YGaAlN3 (Cm), +1.5% uniaxial strain along [001]; LDA; calculated Eg^dir 2.635 eV
Sn4ZnS5 (I4/mmm); MS2 (remark: doubtful: the gap is so narrow that the bands may be crossed or inverted); calculated Eg^dir 0.649 eV
GeWO₅ (#6); PBE0; calculated Eg^dir 3.344 eV
ordered In₂S₂.₅Se₀.₅ (#5); HSE06@PBE (remark: doubtful: the step to a band edge, which was taken from another method's bands, may not hold here); calculated Eg^dir 1.409 eV
Sn2Pt2S7Se (Cm); PBEsol; calculated Eg^dir 1.010 eV
ordered SnHf₀.₅Zr₀.₅O₃ (#160); PBE; calculated Eg^dir 2.727 eV
ordered In₀.₅Al₀.₅Sb (#115), +4.5% shear deformation between [001] and [110]; HSE06@PBE; calculated Eg^dir 1.168 eV
brookite (titania), under biaxial strain of +3% in the (100) plane, other dimensions fixed; HSE06; calculated Eg^dir 4.080 eV [measured: unstrained TiO2 (brookite, Pbca): band gap 3.2 eV (approximate)]
SnSiGe2O8 (P-1), +0.5% biaxial strain in the (001) plane; HSE06@PBE; calculated Eg^dir 3.698 eV
ordered ZnGa₀.₅Al₁.₅O₄ (#8); PBE0@PBE; calculated Eg^dir 5.192 eV
GaTe (gallium(II) telluride), 2D form, in the GaSe lattice; PBEsol; calculated Eg^dir 2.221 eV
YInAl₂N₄ (#12); GW (G₀W₀@PBEsol); calculated Eg^dir 2.943 eV
body-centered tetragonal zinc(II) oxide; LDA; calculated Eg^dir 0.720 eV [measured: ZnO (P63mc): band gap 3.2 eV (bulk)]
SrTiO₃ (strontium titanium oxide) (#160); GW (G₀W₀@LDA); calculated Eg^dir 3.962 eV [measured: SrTiO3 (cubic perovskite, Pm-3m): smallest direct gap 3.75 eV]
zinc-blende ZnSe (F-43m), -2.4% uniaxial strain along [110]; HSE06@PBE; calculated Eg^dir 2.285 eV [measured: unstrained ZnSe (cubic, F-43m): band gap 2.67 eV (300 K)]
BiCuSeO (#129); HSE06; calculated Eg^dir 1.199 eV
SnGeSe2 (P21/m); PBE+SOC; calculated Eg^dir 0.785 eV
TeMoN3F3 (Cm); PBEsol (remark: doubtful); calculated Eg^dir 0.954 eV
ordered Ta₁.₅Nb₀.₅O₅ (#6), -1.2% (001) biaxial strain; PBE0@PBE; calculated Eg^dir 5.303 eV
anatase-type ZrO2 (I41/amd); mBJ; calculated Eg^dir 5.030 eV [measured: ZrO2 (monoclinic, P21/c): smallest direct gap 5.3 eV (electron energy loss spectroscopy)]
SnO2 (C2); PBE0@PBE; calculated Eg^dir 4.780 eV [measured: SnO2 (P42/mnm): band gap 3.5 eV (approximate)]
TiOF2 (P4/mmm), at 6 GPa; GW (G₀W₀@LDA); calculated Eg^dir 4.319 eV
In₂GaYN₄ (#6), at 6 GPa; HSE06@PBE; calculated Eg^dir 1.828 eV
ordered Hf₀.₅Ti₀.₅S₂ (#10); vdW-DF-cx (remark: doubtful: the gap is so narrow that the bands may be crossed or inverted); calculated Eg^dir 0.284 eV